DFT results

orthorhombic scandium oxide fluoride (ScOF) [Pmmn] / rev-vdW-DF2 / average volume per atom: 11.8 A^3/atom [experiment: ScOF (P21/c): volume 11.46 Å³/atom (diffraction)]
triclinic Ba10N4SeS3 [P1] / DFT (PBEsol) / frequency of the lowest Γ-point optical mode (negative values denote imaginary frequencies): 30.34 cm-1
CsScMgF6 [P312] / hybrid DFT (HSE06) / theoretical electronic band gap: 8.95 eV
Ru4Ir5 [I4/mmm] / SevenNet-l3i5 (machine-learned potential) / heat of formation: -0.02 eV atom⁻¹
orthorhombic CoVSi [Pnma] / DFT (r2SCAN) / unit-cell edge length a: 5.931 Å / b: 3.516 Å / lattice constant c: 6.771 Å / density: 6.489 g/cc / average distance from each atom to its closest neighbor: 2.316 Å / smallest first-neighbour distance of vanadium: 2.497 Å [experiment: a = 5.941 Å (powder, Guinier X-ray diffraction, on the paper's own axes)]
Zr5Se3S [Cm] / DFT (r2SCAN) / average volume per atom: 21.8 A^3/atom
trigonal HgCdSeTe [P3m1] / DFT (PBEsol) / average volume per atom: 31.5 A^3/atom
tetragonal NbHfPb2Se6 [P4/mmm] / DFT (PBEsol) / average volume per atom: 26.3 A^3/atom
SC16 gallium monoarsenide / r²SCANh / theoretical electronic band gap: 0.16 eV [experiment: GaAs (phase not stated): band gap 1.42 eV (approximate, undoped)]
triclinic C14H10N4O4 [P-1], uniaxially strained by -2.4% along [100] / HSE06+D3(BJ) / average volume per atom: 10.5 A^3/atom [experiment: unstrained C14H10N4O4 (P-1): volume 10.53 Å³/atom (298 K, diffraction)]
tetragonal Ir8Ru [I4/mmm], uniaxially strained by +3% along [100] / DFT (r2SCAN) / lattice constant c: 3.804 Å / density: 20.95 g/cc / average distance from each atom to its closest neighbor: 2.699 Å / smallest first-neighbour distance of ruthenium: 2.704 Å / longest center-to-vertex distance in the Ru coordination polyhedron: 2.781 Å / ⟨ε_⊥⟩: -0.678 %
cubic NaCs2NF6 [Fm-3m], at 3 gigapascals / rev-vdW-DF2 / electron effective mass: 1.53 m_e
tetragonal In3LiP2Te2 [P-4m2] / N12 / average volume per atom: 28.3 A^3/atom
CsHBr2 [I4/mcm], +2.25% shear strain between [110] and [001] / hybrid DFT (HSE06) / electron effective mass: 0.37 m_e
CeRu2CP [Cmcm], +1.5% biaxial strain in the (001) plane / DFT (r2SCAN) / average volume per atom: 15.2 A^3/atom
BaCuZn2 [Cmcm], +3% biaxial strain in the (100) plane / DFT (r2SCAN) (remark: doubtful: the average over energy may be far from the value at the Fermi level itself, and can even change the other way) / DOS near E_F (about ±0.2 eV): 0.420 states/eV per atom
tetragonal BeMg3N2O [P4/mmm] / DFT (PBEsol) / electron effective mass: 0.24 m_e
high-temperature trivanadium pentoxide [C2/c] / PET-OMat-S (machine-learned potential) / average volume per atom: 10.8 A^3/atom [experiment: volume 10.17 Å³/atom (diffraction)]
trigonal sodium hexafluorohafnate(IV) (Na2HfF6) [P-31m] / MS-B86bl / average volume per atom: 14.7 A^3/atom
TaCoPd6 [P-6m2] / PET-OMat-S (machine-learned potential) / heat of formation: -0.23 eV atom⁻¹
triclinic Cd6Zn3MgS2Te8 [P1] / hybrid DFT (HSE06) / unit-cell edge length a: 7.679 Å / b: 7.680 Å / lattice constant c: 11.74 Å / density: 5.320 g/cc / average distance from each atom to its closest neighbor: 2.616 Å
K2NiF4-type distrontium stannate [I4/mmm], uniaxially strained by -3% along [110] / DFT (r2SCAN) / theoretical electronic band gap: 3.64 eV [experiment: unstrained Sr2SnO4 (Cmce): optical gap 4.6 eV (roughly, at an unstated temperature, by optical absorption)]
TaNbAl6 [Amm2] / PET-OMAD-S (machine-learned potential) / average volume per atom: 15.6 A^3/atom
tetragonal Co6TaMg [P4/mmm] / hybrid DFT (HSE06) / theoretical electronic band gap: 0.00 eV
cubic GaGe [F-43m], at the lattice parameters of SnGe / WC / DOS near E_F (about ±0.2 eV): 0.725 states/eV per atom / average Fermi velocity: 6.191 10⁵ m/s
Ti5Ru4Al [P4/mmm] / hybrid DFT (HSE06) / heat of formation: -0.85 eV atom⁻¹
orthorhombic WRuO5 [Amm2] / DFT (r2SCAN) / DOS near E_F (about ±0.2 eV): 0.235 states/eV per atom
tetragonal Cu8V [I4/mmm] / DFT (r2SCAN) (remark: not the ground state) / DOS near E_F (about ±0.2 eV): 0.473 states/eV per atom / spin polarisation of the electronic states near the Fermi level: 21.22 % / max. atomic spin moment m_s: 2.124 μ_B
W3Co3Pt2 [Pmm2] / DFT (r2SCAN) / average volume per atom: 14.2 A^3/atom
InGe2Te3 [Immm] / DFT (r2SCAN) / heat of formation: -0.11 eV atom⁻¹
tetragonal Cs2TeO2F4 [I4/mmm], at 3 gigapascals / DFT (PBEsol) (remark: doubtful: two programs disagree under PBEsol) / average volume per atom: 18.4 A^3/atom
Nb2Ni [Cmmm], Amm2 order / DFT (PBEsol) / average volume per atom: 15.2 A^3/atom